Simulation summary

| Formula | Space group | System | Functional | Cell volume per atom [Å³ per atom] | experiment |
|---|---|---|---|---|---|
| ordered Hf0.25Zr0.75O2 | I-42m | - | HSE06 | 11.1 | - |
| Ta4NbRe3 | Pmmm | - | revTPSS | 16.3 | - |
| Ga1 O6 Sb3 | Cmc21 | - | r²SCAN | 16.1 | - |
| Mg1 Mn2 O8 P2 | P21/c | - | r²SCAN+U | 11.9 | - |
| molybdenum borocarbide (Mo2BC) | Cmcm | - | r²SCAN | 10.3 | - |
| ordered In0.5Al0.5Sb | I-42d | - | r²SCAN | 32.1 | - |
| Bi2TeS5 | Pbam | - | r²SCAN+rVV10 | 23.7 | - |
| K2ZnTe2 | Ibam | - | r²SCAN+rVV10 | 34.7 | - |
| K2SnSe3 | P21/c | - | r²SCAN | 35.4 | - |
| Mg3MnTe4 (magnesium manganese telluride) | P-4m2 | - | r²SCAN+rVV10 | 32.8 | - |
| Hf2TcRu intermetallic | Fm-3m | spin-unpolarized | r²SCAN | 16.9 | - |
| rocksalt nickel oxide | - | - | r²SCANh | 9.0 | volume = 9.11 Å³/atom (diffraction) |
| Ca5Si2N6 | C2/m | - | r²SCAN+rVV10 | 14.0 | volume = 14.34 Å³/atom (293 K, diffraction) |
| CaIn2P2 (calcium indium phosphide) | P63/mmc | - | r²SCAN | 24.8 | volume = 24.39 Å³/atom (90 K, diffraction) |
| Ba3Al2Si2 (barium aluminum silicide) | Immm | - | r²SCAN | 31.6 | volume = 29.86 Å³/atom (diffraction) |
| Ba3Al2N4 (barium aluminum nitride) | Pnna | - | r²SCAN+rVV10 | 17.5 | - |
| Na2AsS3 | P21/c | - | HSE06 | 26.3 | - |
| Ge1 In2 Te1 | P-4m2 | - | r²SCAN+rVV10 | 32.2 | - |
| BaMnSbF | P4/nmm | - | r²SCAN+rVV10 | 24.2 | - |
| InGa17O18(AsO4)6 | P1 | - | r²SCANh | 11.6 | - |
| NbMn3Pd12 intermetallic | P4/mmm | - | r²SCAN | 15.1 | - |
| Cu15Al4Sn intermetallic | P4/m | - | r²SCAN | 12.5 | - |
| Zn(C2H7ON4)(PO4) | P21/c | - | r²SCAN+rVV10 | 8.7 | - |
| alumotantite (aluminum tantalate) | - | - | HSE06 | 10.0 | volume = 10.06 Å³/atom (diffraction) |
| Ti6VO12 | R-3 | - | r²SCAN | 10.0 | - |
| Ca2Pt7HgP3 (calcium platinum mercury phosphide) | I-4m2 | - | r²SCAN | 17.2 | - |
| As1 Ca2 In1 N4 | P21 | - | HSE06 | 14.3 | - |
| WRu2Zn intermetallic | Fm-3m | - | r²SCAN | 14.0 | - |
| calcium metaniobate (CaNb2O6) | Fm-3m | - | r²SCAN+rVV10 | 13.5 | CaNb2O6 (Pbcn): volume = 12.41 Å³/atom (diffraction) |
| KNd2NbO6 (potassium neodymium niobium oxide) | P21/c | - | r²SCAN | 15.5 | - |
| Al2 Cu2 Se3 Te1 | C2 | - | r²SCAN | 22.9 | - |
| As1 Cd1 Ga1 S1 | R3m | - | HSE06 | 24.1 | - |